[MEAM (force field)] tetragonal Fe3 Mn3 Ni4 in P4/mmm: C44 = 72.35 GPa, Poisson's ratio from the Hill-averaged bulk and shear moduli = 0.337, longitudinal sound speed in the polycrystalline material = 5.540 km/s, transverse elastic wave velocity in the polycrystal = 2.748 km/s, elastic Debye temperature θ_D = 404.5 K
[DFT (PBEsol)] tetragonal Al5 As6 In1 in P-4m2, C replacing As (site 2 of 3), site fraction 1/12 (remark: doubtful): calculated largest gap near E_F = 0.931 eV
[HSE06 hybrid DFT] tetragonal dizirconium silicide in I4/mcm, Bi replacing Si, site fraction 1/8: DOS within ~0.4 eV of E_F = 0.358 states/eV per atom
[DFT (PBEsol)] monoclinic Cu1 Ir1 S2 in P2/m, (100) surface, t_film = 11.8 Å: IP = 4.1 eV
[HSE06 hybrid DFT] alpha-gallium sesquioxide in R-3c: mean atomic volume = 10 Å3/atom [measured: Ga2O3 (C2/m): volume 10.44 Å³/atom (273 K, diffraction)]
[SCAN+rVV10] monoclinic As2 Mg1 P2 in P21/c (remark: doubtful: it includes the strain energy of another functional's geometry): ΔH_f = -0.3 eV/atom
[HSE06 hybrid DFT] trigonal Na3InCl6, Br replacing Cl, site fraction 1/24: cell parameter a = 6.976 Å, cell length c = 12.57 Å, average nearest-neighbor distance at the 4-coordinate dopant site = 2.895 Å, change in average atomic volume = 0.802 %
[HISS] wurtzite zinc telluride: calculated largest gap near E_F = 2.662 eV, calculated gap between the highest occupied and lowest unoccupied levels = 2.662 eV [measured: ZnTe (P63mc): band gap 2.3 eV (nanostructure, micro-photoluminescence of single nanowires at room temperature)]
[LC-ωPBE] orthorhombic Ge2 Hf1 O8 Ti1 in Imm2, neutral missing O atom (site 1 of 4), 24-atom simulation cell: calculated largest gap near E_F = 6.282 eV, calculated gap between the highest occupied and lowest unoccupied levels = 6.282 eV
[r2SCAN meta-GGA] triclinic manganese antimony telluride in P-1, Cu replacing Mn (site 2 of 2), site fraction 1/4 (remark: not the ground state): net μ_spin per cell = 14 Bohr magnetons, largest single-site spin moment (m_max) = 4.217 Bohr magnetons
[r2SCAN+rVV10] MnGaAl in Amm2, Mo substituting for Mn, 1 in 12: DOS within ~0.4 eV of E_F = 0.421 states/eV per atom, spin polarization P close to the Fermi level = -17.32 %, net μ_spin per cell = 22.13 Bohr magnetons, largest single-site spin moment (m_max) = 2.815 Bohr magnetons
[HSE06 hybrid DFT] La2YLu3O9 in P3m1, S substituting for O (site 7 of 9), 2.78% S: cell parameter a = 3.769 Å, cell length c = 17.64 Å, average nearest-neighbor distance at the 4-coordinate dopant site = 2.529 Å, change in average atomic volume = 2.672 %
[r2SCAN meta-GGA] tetragonal Cd1 N2 Si1 in I-42d, (110) surface, t_film = 10.1 Å: IP = 5.7 eV
[r2SCAN+rVV10] Ni3AgAl4 in P4/mmm: DOS within ~0.2 eV of E_F = 0.315 states/eV per atom
[r2SCAN meta-GGA] triclinic C2 Hf2 N5 Ti5 in P-1, S replacing N (next to 6 Ti), site fraction 1/10: DOS within ~0.4 eV of E_F = 0.333 states/eV per atom
[r2SCAN meta-GGA] monoclinic N5 O2 Zr5 in C2/m, neutral missing N atom (5-fold site), 36-atom host supercell, chemical potentials taken from the elemental phases: E_form = 3.6 eV
[r2SCAN meta-GGA] tetragonal F5 Rb2 Ti1 in P4/mmm, Ru replacing Ti, site fraction 1/4: energy of substitution = 6.5 eV
[DFT (PBEsol)] rhombohedral Au2 Ba6 Pt1 Zn1 in R3, neutral Zn on the Au site (next to 1 Zn), 30-atom host supercell, chemical potentials taken from the elemental phases: E_form = 1.3 eV
[MACE-MPA-0+D3(BJ) (machine-learned potential)] monoclinic Al1 As10 Ga1 In8 in Cm: ΔH_f = -0.2 eV/atom
[WC] Heusler Mn2VAl (remark: doubtful): calculated VBM–CBM gap = 0.0 eV
[DFT (PBEsol)] orthorhombic B2 La3 N4 in Immm, F replacing N, site fraction 1/16: energy of substitution = -1.9 eV
[HSE06 hybrid DFT] HgS in Pmmn, (100) surface, 6.3 Å film: electron affinity χ = 4.6 eV
[HSE06 hybrid DFT] Pb5S4Te in Immm, (100) surface, 8.5 Å film: calculated VBM–CBM gap = 1.2 eV
[PET-OMAD-S (machine-learned potential)] hexagonal Al2 Ir1 in P-62m: C44 = 72.62 GPa, Poisson's ratio from the Hill-averaged bulk and shear moduli = 0.307, longitudinal sound speed in the polycrystalline material = 5.393 km/s, transverse elastic wave velocity in the polycrystal = 2.845 km/s, elastic Debye temperature θ_D = 390.0 K
[PET-MAD-S 1.6 (machine-learned potential)] trigonal Br6 Cs1 Sb1 Sr1 in P312, (11-20) surface, t_film = 11.4 Å: γ_surf = 0.2 J/m^2
[PBEsol+D3(BJ)] monoclinic beryllium diphosphide in P21/c, (001) surface, t_film = 3.4 Å (remark: doubtful: it includes the strain energy of another functional's geometry): γ_surf = 1.2 J/m^2
[DFT-LDA] monoclinic Ba6 Ge4 In3 Zn1 in C2: DOS within ~0.4 eV of E_F = 0.522 states/eV per atom
[r2SCAN+D4] orthorhombic At3 La1 in Cmcm: calculated smallest valence-to-conduction band gap at the same k-point = 2.057 eV
[PET-MAD-S 1.6 (machine-learned potential)] tetragonal Nb1 Ta4 W5 in P4/mmm: ΔH_f = -0.1 eV/atom
[DFT-LDA] rhombohedral As3 Cd4 Na1 in R-3m, (11-20) surface, t_film = 11.1 Å (remark: doubtful: it includes the strain energy of another functional's geometry): γ_surf = 0.6 J/m^2
[r2SCAN meta-GGA] tetragonal Cu1 Ga2 Sc2 in P4/mbm, neutral missing Sc atom, 30-atom host supercell, chemical potentials taken from the elemental phases: E_form = 3.3 eV
[TM] CsI4 in P21/c, (001) surface, 20.4 Å film: electron affinity χ = 3.5 eV